Calculated properties

Formula, Symmetry, System, Theory, Remark, Result, experiment
Zr2WMo, P4mm, -, DFT (PBEsol), -, lowest optical phonon frequency at Γ (imaginary shown as negative) 108.5 cm^-1; phonon-limited basal-plane resistivity at 300 K 18.30 μΩ·cm; phonon-limited electrical resistivity ρc at 300 K 28.44 μΩ·cm; e-ph coupling constant 0.560; electron mean free path at 300 K 4.733 nm, -
Hg2SnGeAs4, I-4, -, r2SCAN meta-GGA, -, highest phonon frequency at q = 0 for the cell used in the calculation 248.7 cm^-1, -
In4GaN5, R3m, -, r2SCAN meta-GGA, doubtful: the gap is so narrow that the bands may be crossed or inverted, calculated smallest valence-to-conduction band gap at the same k-point 0.069 eV, "Ga0.2In0.8N (alloy, P63mc): band gap = 0.98 eV (film, 10 K, photoluminescence)"
Nb4Mo3Pt, Pmmm, (001)-plane biaxial strain: +4.5%, r2SCAN meta-GGA, -, a 3.407 Å; length of lattice vector b 4.760 Å; lattice constant c 8.592 Å; mass per unit volume 10.19 g/cm^3; mean nearest-neighbor separation 2.725 Å; shortest Pt–X distance (X in the first shell) 2.774 Å, -
wurtzite InN, P63mc, -, vdW-DF3-opt1, -, mean atomic volume 15.6 A^3/atom, volume = 15.39 Å³/atom (diffraction)
ScInN2, P-4m2, under uniaxial strain of +0.75% in the [001] direction, r2SCAN meta-GGA, -, mean ε_trans -0.286 %, -
Zr3MnO, Pm-3m, under uniaxial strain of -3% in the [110] direction, DFT (PBEsol), -, N(E) within ~0.2 eV of EF 0.856 states/eV per atom; electron spin polarization in an energy window around EF -16.47 %; maximum atom-resolved spin moment 3.349 μ_B; ΔE vs. the undeformed cell 7.406 meV/atom; uniaxial normal stress (compression negative) -4.445 GPa, -
FrKF2, R-3m, -, HSE06 hybrid DFT, -, calculated smallest valence-to-conduction band gap at the same k-point 7.065 eV, -
In4NP2As, R3m, at 8 GPa, DFT (PBEsol), without LO-TO splitting, highest-frequency Γ mode without LO–TO splitting 529 cm^-1, -
Y3Co2Ga, P4/mmm, "-2.25% biaxial strain in the (001) plane, other dimensions held", r2SCAN meta-GGA, -, lowest optical phonon frequency at Γ (imaginary shown as negative) 81.30 cm^-1, -
ZnGeP2, P-4m2, -, DFT (PBEsol), -, lowest optical phonon frequency at Γ (imaginary shown as negative) 91.97 cm^-1; Tr(κL)/3 at 300 K 52.04 W/(m K); lattice thermal conductivity κ⊥ (normal to c) at 300 K 54.66 W/(m K); c-axis lattice thermal conductivity at 300 K 46.79 W/(m K); directionally averaged lattice thermal conductivity at 300 K without isotope scattering 60.59 W/(m K), "ZnGeP2 (I-42d): thermal conductivity = 35 W/(m K) (single crystal, in the basal plane), thermal conductivity = 36 W/(m K) (along c, 300 K); ZnGeP2 (chalcopyrite, I-42d): thermal conductivity = 0.35 W/(cm K), or 35 W/(m K) (single crystal)"
Ga2AlP2As, P3m1, "+3.6% biaxial strain in the (0001) plane, other dimensions held", DFT (PBEsol), -, "ΔE vs. the undeformed cell 29.92 meV/atom; average in-plane normal stress (+ tensile, − compressive) 6.041 GPa", -